DFT results

- HfTiZr4Sn4 in P4/m: DFT-PBEsol volume per atom 22 Å3/atom
- Cl in Pbca, at p = 2 GPa: rVV10 (remark: doubtful: it relaxed to a cell whose proportions differ from the given one's by over 8%) volume per atom 24 Å3/atom [measured: Cl (Cmce) at ambient pressure: volume 27.89 Å³/atom (55 K, diffraction)]
- Cd₂LaPt in Cmcm: r²SCAN+SOC volume per atom 23 Å3/atom
- Mn₃FeGe₂F₁₂ in C2: DFT-PBEsol volume per atom 14 Å3/atom
- Rb₂Sc₂Bi₂S in I4/mmm: DFT (r2SCAN) volume per atom 33 Å3/atom
- SrCuCl4 in I4/mcm: DFT-PBEsol volume per atom 24 Å3/atom
- Li₄Zn₃ in R3̄m, initialized in the C2/m phase: DFT-PBEsol volume per atom 14 Å3/atom
- YSe in Pm3̄m: optB86b-vdW volume per atom 22 Å3/atom [measured: YSe (Fm-3m): volume 23.19 Å³/atom (diffraction)]
- Hf₃PO in Cmcm: HISS volume per atom 15 Å3/atom
- In2Ge2O7 in Fd-3m, -1.2% uniaxial strain along [110]: DFT-PBEsol volume per atom 11 Å3/atom [measured: unstrained In2Ge2O7 (C2/m): volume 12.54 Å³/atom (diffraction)]
- TaMo₂Si₃C₆ in P3m1: DFT-PBEsol volume per atom 12 Å3/atom
- Ta₃HfO₈ in P2/c: DFT (r2SCAN) volume per atom 10 Å3/atom
- ordered Cd₀.₆Hg₀.₄Se₀.₆Te₀.₄ in R3m, at p = 4 GPa: SevenNet-0 (machine-learned potential) volume per atom 24 Å3/atom
- ZrV₅ in Cmmm: BEEF-vdW volume per atom 15 Å3/atom
- Ga₂Ge₂O₇ in C2/c: DFT (LDA) volume per atom 12 Å3/atom
- Ag₂S₃ in R3̄m, at p = 5 GPa: DFT (LDA) volume per atom 16 Å3/atom
- NiAs-type PtSn in P6₃/mmc: MS0 volume per atom 20 Å3/atom [measured: volume 19.81 Å³/atom (diffraction)]
- Ti₂S in P6₃/mmc: DFT-PBEsol volume per atom 16 Å3/atom [measured: Ti2S (Pnnm): volume 14.72 Å³/atom (diffraction)]
- FeSi in P2₁/c: SOGGA volume per atom 11 Å3/atom
- Ba₄PbSeI₂ in P2/m: PET-OMat-S+D3(BJ) (machine-learned potential) volume per atom 43 Å3/atom
- GeSi₅ in P3m1, +2.4% [112̄0] uniaxial strain: PET-MAD-S 1.6 (machine-learned potential) volume per atom 21 Å3/atom
- LaGaTeSe in Pm: hybrid DFT (HSE06) volume per atom 27 Å3/atom
- Rn in Fm3̄m: rVV10 volume per atom 59 Å3/atom
- Cd₅Be₃S₇Te in Cm, -2% [010] uniaxial strain: MACE-MPA-0 (machine-learned potential) volume per atom 22 Å3/atom
- CrFe₃ in P6̄m2: DFT-PBEsol volume per atom 10 Å3/atom
- Ca2HfTiO6 in I4/m, +0.8% uniaxial strain along [100]: hybrid DFT (HSE06) volume per atom 12 Å3/atom
- Ba₂VO₃H in Immm, at p = 3 GPa: DFT-PBEsol (remark: doubtful: it relaxed to a cell whose proportions differ from the given one's by over 8%) volume per atom 14 Å3/atom
- C₃BrN in P2₁/m, at p = 8 GPa: HSE06+D3 volume per atom 14 Å3/atom
- GeZrO₃ in Pm3̄m: DFT-PBEsol volume per atom 14 Å3/atom
- Cu₂CdTiTe₄ in I4̄2m: PET-OMat-S (machine-learned potential) volume per atom 30 Å3/atom
- BaPtO₃ in Cmcm: SCAN+rVV10 volume per atom 14 Å3/atom
- ordered Mg₀.₅Zn₀.₅Ag₂SiS₄ in Amm2: PET-OMat-S (machine-learned potential) volume per atom 22 Å3/atom